First-principles data

MnH12TeO9 (R3), at 3 GPa by HSE06 -> volume 8.7 Å3/atom
L10 AuCu (P4/mmm) by EAM (force field) (remark: doubtful: it relaxed to a cell whose proportions differ from the given one's by over 8%) -> volume 14.1 Å3/atom [expt.: volume 14.39 Å³/atom (diffraction)]
Ba3SiS4O (R3m), at 1.5 GPa by HSE06 -> volume 27.1 Å3/atom
ZnO (I4/m) by HSE06 -> volume 14.3 Å3/atom [expt.: ZnO (P63mc): volume 11.90 Å³/atom (293 K, diffraction)]
NaCl (R3m) by r²SCAN -> volume 29.1 Å3/atom [expt.: NaCl (Fm-3m): volume 22.19 Å³/atom (diffraction)]
hexagonal WC (P-6m2) by BEEF-vdW -> volume 10.6 Å3/atom [expt.: volume 10.32 Å³/atom (diffraction)]
WTi2Al3 (Amm2), +2.4% uniaxial strain along [001] by PET-OMat-S (machine-learned potential) -> volume 16.0 Å3/atom
Bi3SbSeTe5 (R3m), at 2 GPa by rev-vdW-DF2 -> volume 31.6 Å3/atom
Sr2Pt3AuGa4 (P-4m2), +1% biaxial strain in the (001) plane by r²SCAN -> volume 20.3 Å3/atom
MgCd3Se3Te (Pmm2), +0.5% biaxial strain in the (001) plane by PET-OMAD-S (machine-learned potential) -> volume 23.3 Å3/atom
C8H4N2S2 (P21/c), at 3 GPa by r2SCAN+D3(BJ) -> volume 10.0 Å3/atom [expt.: C8H4N2S2 (P21/c) at ambient pressure: volume 11.69 Å³/atom (153 K, diffraction)]
TaSi3C2Ge2 (P-4m2) by r²SCAN -> volume 14.6 Å3/atom
La2NiZnO6 (R-3) by r²SCAN -> volume 11.5 Å3/atom
In7Te10 (R32) by PBEsol -> volume 35.4 Å3/atom [expt.: volume 35.52 Å³/atom (diffraction)]
Ta4RhNi (I422) by LDA -> volume 15.6 Å3/atom
HfFeAl5 (P4/mmm), at 10 GPa by BEEF-vdW -> volume 15.0 Å3/atom
Sr6AsP2At3 (C2/m), C2/m order with 33% unlike pairs by r²SCAN -> volume 36.5 Å3/atom
Bi2O2Se (I4/mmm), -1.6% uniaxial strain along [100] by HSE06 -> volume 18.3 Å3/atom [expt.: unstrained Bi2O2Se (I4/mmm): volume 18.49 Å³/atom (diffraction)]
La2Zr2O7 (Fd-3m) by CHGNet 0.3.0 (machine-learned potential) -> volume 14.7 Å3/atom [expt.: volume 14.35 Å³/atom (diffraction)]
TiMoTaO6 (P-31c) by PBEsol -> volume 11.0 Å3/atom
CsNa2TaSe4 (I-42m) by HSE06 -> volume 33.8 Å3/atom
PuCoC2 (Amm2), +2.25% biaxial strain in the (001) plane by r²SCAN -> volume 12.8 Å3/atom
epsilon-W2C, -0.8% uniaxial strain along [0001] by PET-OMat-S (machine-learned potential) -> volume 12.7 Å3/atom
Ti5Al (P-62m) by PET-MAD-S 1.6 (machine-learned potential) -> volume 17.0 Å3/atom
Nb2Os3Sn2 (R3m) by PBEsol -> volume 17.5 Å3/atom
BaGa2HfO6 (R-3) by MACE-MPA-0+D3(BJ) (machine-learned potential) -> volume 15.3 Å3/atom
stannite Cu2ZnSiTe4 (I-42m) by SevenNet-0 (machine-learned potential) -> volume 27.3 Å3/atom
Ti2Ag5 (R-3m), at 12 GPa by r²SCAN -> volume 15.8 Å3/atom
Hf5Zn (P4/mmm) by WC -> volume 20.2 Å3/atom
LiSr2AuO4 (P4/mmm), -1% biaxial strain in the (001) plane by PBEsol -> volume 13.5 Å3/atom
CsAgCdSe2 (I-4m2) by PBEsol -> volume 27.7 Å3/atom
Sb2Se2Te (R-3m), at 0.5 GPa by PBEsol+D3(BJ) -> volume 26.9 Å3/atom [expt.: Sb2Se2Te (R3m) at ambient pressure: volume 28.79 Å³/atom (diffraction)]